Calculated properties

Calculations on Pt4Ru (110) [I4/mmm, tetragonal] (5.9 Å thick film) with PBE yield an E_vac − EF of 5.47 eV.

Calculations on a Cd-on-Al substitution (site 2 of 4) in Al4SSe3 [P3m1, trigonal] ((0001)-oriented, in-plane biaxial strain of +3%, 1 of 16 sites doped) with PBE+D3(BJ) yield an a-axis length of 3.794 Å, a lattice parameter c of 15.70 Å, an avg. dopant–NN distance (4 neighbors) of 2.625 Å and a volumetric strain based on volume per atom of -0.999 %.

With LAK, we obtain for a N-on-C substitution in MAX-phase CGaTa2 (on 1 of 8 sublattice sites) (remark: doubtful: it includes the strain energy of another functional's geometry) a substitutional energy of -0.08 eV.

With PBE, we obtain for hexagonal iron monotelluride (10-10) [P6_3/mmc, hexagonal] (7.1 Å thick film) an E_vac − EF of 4.50 eV. Measurements on FeTe (P4/nmm) find a work function of 4.43 eV (film, 10 layers, (001) face, UPS).

With MACE-MPA-0 (machine-learned potential), we obtain for HILi2O (001) [Pnma, orthorhombic] (6.5 Å thick film) a γ_surf of 0.20 J/m2.

Calculations on an I-on-Te substitution (site 2 of 2) in Hf4S6TaTe4 [P-3m1, trigonal] (on 1 of 16 sublattice sites) with rVV10 yield a density of states N(E) averaged over approximately EF ± 0.4 eV of 0.388 states/eV per atom.

Calculations on hcp metallic silver with LDA yield a density of states N(E) averaged over approximately EF ± 0.2 eV of 0.288 states/eV per atom and an average electron speed at the Fermi level of 13.03 10⁵ m/s.

Calculations on MgO2Zn [Cm, monoclinic] with optB88-vdW yield an alloy formation enthalpy from the P63mc parent compounds ZnO and MgO of -17.82 meV atom⁻¹.

Calculations on the (110) surface of orthorhombic tridymite (SiO2) [C2221] (13.2 Å film) with r2SCAN yield a conduction band minimum below the vacuum level of 4.18 eV. Experiment gives SiO2 (amorphous) an electron affinity of 0.9 eV (300 K, approximate).

Calculations on hafnium(IV) silicate (010) [Cmmm, orthorhombic] (6.6 Å thick film) with HSE06@PBE yield an ionization energy of 8.59 eV.

Calculations on a neutral Al vacancy (site 2 of 2) in GaAl2As3 [P3m1] (24-atom cell, from the pure elements) with MACE-MPA-0 (machine-learned potential) yield an E_f of 3.36 eV.

Calculations on bismuth oxytelluride (101) [I4/mmm, tetragonal] (7.6 Å thick film) with SevenNet-l3i5 (machine-learned potential) yield a γ_surf of 0.31 J/m2.

Calculations on a N-on-O substitution (site 5 of 5) in GeO7SiY2 [Cm, monoclinic] (on 1 of 21 sublattice sites) with SevenNet-l3i5+D3(BJ) (machine-learned potential) yield a substitutional energy of 5.36 eV.

Calculations on Rb4ClF3 [Pm-3m] with PBEsol yield a relative permittivity εr (electronic contribution, averaged over directions) of 2.179, a directionally averaged long-wavelength refractive index of 1.476 and an optical birefringence (extraordinary minus ordinary) of 0.000.

Calculations on SnPbFeTaO6 [F-43m] with PBE (remark: not the ground state) yield a total magnetic moment per atom of 0.50 Bohr magnetons per atom.

Calculations on a two-dimensional crystal of SSeW [R3m, rhombohedral] (4 layers thick) with r2SCAN+rVV10 (remark: doubtful) yield an E_vac − EF of 3.38 eV.

With PBE, we obtain for a two-dimensional crystal of δ-gallium monoselenide (thickness 1 layer) a conduction band minimum below the vacuum level of 3.81 eV. In experiments on GaSe (phase not stated), the electron affinity is 3.35 eV.

With rSCAN, we obtain for Pb2Si3Ge5 [Cm] (remark: doubtful: it includes the strain energy of another functional's geometry) a formation energy from the elements of 0.18 eV atom⁻¹.

Calculations on a two-dimensional crystal of 2H-cadmium diiodide [P-3m1, trigonal] (thickness 1 layer) with PBEsol+D3(BJ) yield an orientationally averaged effective hole mass (harmonic average) of 0.667 m_e.

With PBEsol, we obtain for neutral Sr on the Ba site in BaIPSr [R3m, rhombohedral] (28-atom supercell, elemental reference states) an E_f of 0.03 eV.

Calculations on the neutral N self-interstitial in C2NNbW2 [P3m1, trigonal] (24-atom supercell, elemental reference states) with SevenNet-l3i5 (machine-learned potential) yield an E_f of 2.17 eV.

Calculations on AgPt (11-20) [P-6m2, hexagonal] (4.2 Å thick film) with PBE yield a γ_surf of 1.45 J/m2.

With RPBE, we obtain for a thin (110)-oriented layer of HfZnZr (roughly 9 Å in thickness, outermost Zn sites occupied by Ag) a density of states N(E) averaged over approximately EF ± 0.2 eV of 1.078 states/eV per atom.

With PBEsol+D3(BJ), we obtain for a P-on-O substitution in a sheet of tin(IV) oxide (x_P = 7.14%) (remark: doubtful) an ionization energy of 6.94 eV.

With PBEsol, we obtain for a Sb-on-Ge substitution (next to 4 Si) in Ge4Si3Sn [Amm2, orthorhombic] (on 1 of 16 sublattice sites) an a-axis length of 4.052 Å, a unit-cell edge length b of 8.122 Å, a lattice parameter c of 11.42 Å, an avg. dopant–NN distance (4 neighbors) of 2.652 Å and a volumetric strain based on volume per atom of 1.877 %.

Calculations on As substituting for S in 2H-MoS2 [P63/mmc] (6.25% As) with GFN1-xTB (tight binding) (remark: doubtful: it relaxed to a cell whose proportions differ from the given one's by over 8%) yield a theoretical largest energy gap near the Fermi level of 0.661 eV and a theoretical E_LUMO − E_HOMO of 0.000 eV.

Calculations on Br3Cs4I [Im-3m, cubic] with AM05 yield a polycrystalline longitudinal elastic wave velocity vl of 2.353 km s⁻¹, a vt (polycrystal) of 1.363 km s⁻¹ and a θD from elastic constants of 129.3 K.

With PBEsol, we obtain for AlInO3 (10-10) [P6_3/mmc, hexagonal] (5.6 Å thick film) a conduction band minimum below the vacuum level of 4.50 eV.

Calculations on the (001) surface of rock-salt HfN [Fm-3m] (11.2 Å film) with PBE yield a density of states N(E) averaged over approximately EF ± 0.2 eV of 0.312 states/eV per atom.

With PBE+D3(BJ), we obtain for a neutral Bi-on-Te antisite in BiTeCl [P63mc] (under -1% of biaxial strain in the (0001) plane (on the ordered crystal's own axes), 24-atom cell, from the pure elements) an E_f of 1.40 eV.

With PBE+D3(BJ), we obtain for MoS2Se4Te2W3 [Pm, monoclinic] an average bond length from Te to its 3 closest atoms of 2.710 Å and an average bond length from S to its 3 closest atoms of 2.415 Å.

Calculations on a two-dimensional crystal of H4MgO4Zn [P2/m, monoclinic] (2 layers thick) with PBE+D3(BJ) yield a conduction band minimum below the vacuum level of 1.28 eV.